Calculated properties

PBEsol run on AgAlTe₂ (silver aluminum telluride) (I4̄2d) finished: volume = 29.9 Å^3/atom; vs experiment: volume = 29.31 Å³/atom (diffraction)
PBE run on ThCr2Si2-type LaPd₂As₂ finished: volume = 19.9 Å^3/atom